First-principles data

crystal; space group; method; result; measured
UI₂Br₂; C2/c; r2SCAN+rVV10; magnetic moment 0.40 μB/atom; -
SrCo₂Ga₂; I4/mmm; r²SCAN; "plasmonic quality −ε1/ε2 at 633 nm 0.09; sunlight absorbed by an opaque piece 44 %; daylight through a 10 nm film 27 %; width of hyperbolic range 0.00 eV; mean interband ε2 from 800 to 2500 nm 37"; -
Ag₃OsCl₂F₆; C2/m; r²SCAN; "field gradient Vzz (Cl) -7.74 ×10²¹ V/m²; field gradient's asymmetry (Cl) 0.99; quadrupole coupling size (Cl) 15.3 MHz; highest NQR line (Cl) 8.81 MHz"; -
eta-Ti₄Fe₂O; -; r²SCAN; volume 12.9 Å³/atom; volume 12.82 Å³/atom (diffraction)
Ni₅Pt₆As; Immm; r²SCAN; "mean Bader basin volume (Ni) 10.0 Å³; mean Bader basin volume (Pt) 16.5 Å³; mean Bader basin volume (As) 13.1 Å³"; -
LaAgAl; C2/m; r²SCAN; formation energy -0.41 eV/atom; -
VCr3Mn4; Pmmm; r²SCAN; formation energy -0.06 eV/atom; -
C38H12F10N4; P-1; r2SCAN+rVV10 shifted to the HSE06 gap; "refractive index at 589 nm (at 19° from a) 1.74; refractive index at 589 nm (nearly perpendicular to the ab plane) 2.31; refractive index at 589 nm (at 26° from b) 4.41"; -